Simulation summary

Sr2NiIr2 (Immm) by DFT (r2SCAN) → V/N 21.8 Å3/atom
(OF2)(PF5) (P1) by r²SCANh → V/N 15.2 Å3/atom
ferroelectric NaNO<sub>2</sub> by r²SCAN+rVV10 → V/N 12.6 Å3/atom; vs experiment: volume 13.92 Å³/atom (diffraction)
Fe<sub>3</sub>Ni<sub>2</sub>Cu<sub>3</sub> (#123) by DFT (r2SCAN) → V/N 11.4 Å3/atom
MgHfAlB<sub>6</sub> (#183) by DFT (r2SCAN) → V/N 9.3 Å3/atom
Hg<sub>2</sub>CdZnSe<sub>4</sub> (#121) by r²SCAN+rVV10 → V/N 27.0 Å3/atom
NiAs-type PtSb (P63/mmc) by DFT (r2SCAN) → V/N 20.9 Å3/atom; vs experiment: volume 20.20 Å³/atom (diffraction)
In2Ga3O6N (Pmma) by DFT (r2SCAN) → V/N 11.6 Å3/atom
SbBrCl<sub>2</sub> (#62) by HSE06+D3 → V/N 29.3 Å3/atom
ThAu<sub>2</sub> (#191) by DFT (r2SCAN) → V/N 22.8 Å3/atom; vs experiment: volume 22.25 Å³/atom (diffraction)
Sb<sub>4</sub>As<sub>3</sub>Se (#6) by r²SCAN+rVV10 → V/N 25.7 Å3/atom
CuMg2ScTe4 (I-42m) by r²SCAN+rVV10 → V/N 31.7 Å3/atom
Sr<sub>3</sub>SnS<sub>4</sub> (#217) by DFT (r2SCAN) → V/N 27.5 Å3/atom
NaMgP<sub>7</sub> (#198) by r²SCAN+rVV10 → V/N 21.6 Å3/atom
Na<sub>4</sub>Ga<sub>3</sub>Ti<sub>3</sub>O<sub>12</sub>I (#218) by DFT (r2SCAN) → V/N 18.3 Å3/atom
pyrochlore Bi2Sn2O7 (Fd-3m) by hybrid DFT (HSE06) → V/N 13.5 Å3/atom
CuNb2O6 (Pbcn) by r²SCAN+U → V/N 11.4 Å3/atom; vs experiment: volume 11.26 Å³/atom (diffraction)
Cu<sub>3</sub>GaS<sub>4</sub> (#38) by DFT (r2SCAN) → V/N 17.9 Å3/atom
w-BN by HSEsol → V/N 5.8 Å3/atom; vs experiment: BN (F-43m): volume 5.91 Å³/atom (diffraction)
schafarzikite-type ZnSb<sub>2</sub>O<sub>4</sub> by r²SCAN+rVV10 → V/N 15.2 Å3/atom; vs experiment: volume 15.28 Å³/atom (diffraction)
Ba<sub>16</sub>Mn<sub>8</sub>O<sub>25</sub> (#3) by r²SCAN+U → V/N 17.6 Å3/atom
ordered Cd<sub>0.5</sub>Zn<sub>0.5</sub>Sb<sub>2</sub> (#14) by r²SCAN+rVV10 → V/N 32.7 Å3/atom
GeAs<sub>4</sub> (#166) by vdW-DF3-opt2 → V/N 20.0 Å3/atom
BeSiS3 (P-42m) by DFT (r2SCAN) → V/N 19.0 Å3/atom